We ran MACE-MPA-0 (machine-learned potential) on ferroelectric lithium niobate (R3c starting geometry) and found that its formation energy is -2.64 eV atom⁻¹. In the lab, it shows a formation enthalpy of -1342 kJ/mol (rhombohedral, powder, 298 K, oxide melt solution calorimetry with thermochemical cycle).
When Ca2PF (P-3m1) is calculated with PBE, the formation energy is -1.89 eV atom⁻¹.
When Mg3ZnSeTe3 (R3m, No. 160) is calculated with PBE, the formation energy is -0.84 eV atom⁻¹.
We ran PBE on L1₁-ordered PtCu (remark: doubtful: it includes the strain energy of another functional's geometry) and found that its formation energy is -0.15 eV atom⁻¹.
We ran SevenNet-l3i5 (machine-learned potential) on ordered Mg0.75Cd0.25F2 (P2/m, No. 10) and found that its formation energy is -3.21 eV atom⁻¹.
When MnCoNiGe (F-43m, No. 216) is calculated with SevenNet-l3i5 (machine-learned potential), the formation energy is -0.24 eV atom⁻¹.
We ran PET-MAD-S 1.6 (machine-learned potential) on Na2YAuF6 (Fm-3m, No. 225) and found that its formation energy is -2.72 eV atom⁻¹.
When Ga5AlN6 (Cm) is calculated with PET-OMAD-S (machine-learned potential), the formation energy is -0.76 eV atom⁻¹.
We ran SCAN on LaScB2S6 (R-3, No. 148) (remark: doubtful: it includes the strain energy of another functional's geometry) and found that its formation energy is -1.38 eV atom⁻¹.
We ran PBEsol on cubic perovskite AlBiO3 and found that its formation energy is -2.10 eV atom⁻¹.
When CsLi2Sb (Fm-3m) is calculated with MACE-MPA-0 (machine-learned potential), the formation energy is -0.31 eV atom⁻¹.
When Ga4C (Pm-3m, No. 221) is calculated with MS2, the formation energy is 0.68 eV atom⁻¹.
When LaYCo6Sn4 (P6/mmm) is calculated with PET-OMat-S (machine-learned potential), the formation energy is -0.15 eV atom⁻¹.
When Hf3ZrTiN5 (Imm2, No. 44) is calculated with r²SCAN, the formation energy is -1.97 eV atom⁻¹.
We ran LDA on high quartz (silica) (remark: doubtful: it includes the strain energy of another functional's geometry) and found that its formation energy is -3.02 eV atom⁻¹. Experiment gives SiO2 (α) a formation enthalpy of -910.86 kJ/mol (298 K).
When Fe2IrGa (Fm-3m, No. 225) is calculated with SevenNet-l3i5 (machine-learned potential), the formation energy is -0.10 eV atom⁻¹.
When WCrB8 (C2/m) is calculated with MACE-MPA-0 (machine-learned potential), the formation energy is -0.18 eV atom⁻¹.
We ran PET-MAD-S 1.6 (machine-learned potential) on SnCSi6 (R3m, No. 160) and found that its formation energy is 0.27 eV atom⁻¹.
When Sc4AlGaN6 (C2) is calculated with r²SCAN, the formation energy is -1.66 eV atom⁻¹.
We ran RPBE on PbSnPSb (R3m, No. 160) (remark: doubtful: it includes the strain energy of another functional's geometry) and found that its formation energy is 0.07 eV atom⁻¹.
When Ba2SrTi3O9 (P-3m1, No. 164) is calculated with r²SCAN, the formation energy is -3.42 eV atom⁻¹.
We ran MACE-MPA-0 (machine-learned potential) on Pt3Ni5Si4 (P3m1) and found that its formation energy is -0.50 eV atom⁻¹.
We ran LDA on ordered In1.5Al0.5O3 (R3, No. 146) (remark: doubtful: it includes the strain energy of another functional's geometry) and found that its formation energy is -2.14 eV atom⁻¹.
We ran PBE on copper antimony disulfide (R3m, No. 160) and found that its formation energy is -0.02 eV atom⁻¹. As measured, CuSbS2 (Pnma) has a formation enthalpy of -127 kJ/mol (at 298 K, by electromotive force measurements).
When Pb2HfZrO6 (I4/m, No. 87) is calculated with revTPSS (remark: doubtful: it includes the strain energy of another functional's geometry), the formation energy is -2.56 eV atom⁻¹.
We ran r²SCAN+rVV10 on SiC (P63mc) (remark: doubtful: it includes the strain energy of another functional's geometry) and found that its formation energy is -0.36 eV atom⁻¹. When SiC (β, cubic, F-43m) is measured, the formation enthalpy is -65.3 kJ/mol (298 K).
We ran PBEsol on Ga3P2As (Imm2) and found that its formation energy is -0.37 eV atom⁻¹.
When ordered Mg0.75Zn0.25Se (Cm, No. 8) is calculated with r²SCAN (remark: doubtful: it includes the strain energy of another functional's geometry), the formation energy is -1.30 eV atom⁻¹.
We ran SevenNet-l3i5 (machine-learned potential) on Mg4AsBr5 (P-62m, No. 189) and found that its formation energy is -1.26 eV atom⁻¹.
When Li13Ge5 (P-3m1, No. 164) is calculated with PBEsol, the formation energy is -0.38 eV atom⁻¹.
When Ta2Nb3CN4 (I4/mmm, No. 139) is calculated with PET-MAD-S 1.6 (machine-learned potential), the formation energy is -1.04 eV atom⁻¹.
When Pb2ZrTiO6 (Pmm2) is calculated with RPBE (remark: doubtful: it relaxed to a cell whose proportions differ from the given one's by over 8%), the formation energy is -2.33 eV atom⁻¹.